DFT results

With r2SCAN, we obtain for WFe2Be in Fm-3m, cubic a λ at the reflectance dip of 460 nm and a R_min at the reflectivity dip of 51 %.
With r2SCAN, we obtain for ZrTiRh4Zn2 in P4/mmm, tetragonal a λ at the reflectance dip of 540 nm and a R_min at the reflectivity dip of 36 %.
With r2SCAN, we obtain for Zr3Ni in Pnma, orthorhombic an average Bader charge of Zr of 0.64 e and an average Bader charge of Ni of -1.93 e.
Calculations on Yb5Ru19P12 in P-62m, hexagonal with r2SCAN yield a formation energy of -0.86 eV/atom.
With HSE06, we obtain for ZnSb2O6 in P-31m a computed direct band gap of 3.60 eV, a computed band gap including spin-orbit coupling of 3.47 eV and a computed minimum direct band gap with spin-orbit coupling of 3.60 eV. Experiment gives ZnSb2O6 (P42/mnm) a band gap of 3.35 eV (powder, UV-vis diffuse reflectance) and a band gap of 3.31 eV (single crystal, 295 K, UV-vis absorption edge).
With r2SCAN, we obtain for YNi2Zn10 in Fmmm a formation energy of -0.26 eV/atom.
Calculations on Sc6Fe2In in Immm, orthorhombic with r2SCAN yield an average Bader charge of Sc of 1.15 e, an average Bader charge of Fe of -2.24 e and an average Bader charge of In of -2.40 e.
Calculations on NaVBr4 in P-1 with r2SCAN+U+rVV10 yield a number of electrons in occupied 3d states per V atom of 3.4, a band center ε_3d − E_VBM of occupied V states of -1.86 eV, a number of electrons in occupied 4p states per Br atom of 5.5 and a band center ε_4p − E_VBM of occupied Br states of -2.13 eV.